Computed values

1. V3TiO8 in P2/m, monoclinic, at 10 GPa: DFT (r2SCAN) atomic volume 9.6 Å^3/atom
2. Pt2Mo-type Ni2V, ε_[100] = -1%, uniaxial: DFT-LDA atomic volume 10.6 Å^3/atom [experimental value: unstrained Ni2V (Immm): volume = 11.57 Å³/atom (diffraction)]
3. HfTiO4 (hafnium titanate) in I-4m2, tetragonal: MACE-MPA-0 (machine-learned potential) atomic volume 13.0 Å^3/atom
4. LiAsO3 (lithium metaarsenate) in R3m, rhombohedral: PBE+D3(BJ) (remark: doubtful) atomic volume 15.1 Å^3/atom [experimental value: LiAsO3 (R-3): volume = 9.48 Å³/atom (diffraction)]
5. ZrHf3O8 in C2/m, monoclinic, -2% biaxial strain parallel to (001): DFT (PBE) atomic volume 12.4 Å^3/atom
6. Al4PAs2Sb in I-42m, tetragonal: DFT (PBEsol) atomic volume 23.7 Å^3/atom
7. PdIrGeSi in Pm, monoclinic, -2.4% biaxial strain parallel to (100): DFT-LDA atomic volume 14.3 Å^3/atom
8. InAl3N4 in Cm, monoclinic: DFT (r2SCAN) atomic volume 11.6 Å^3/atom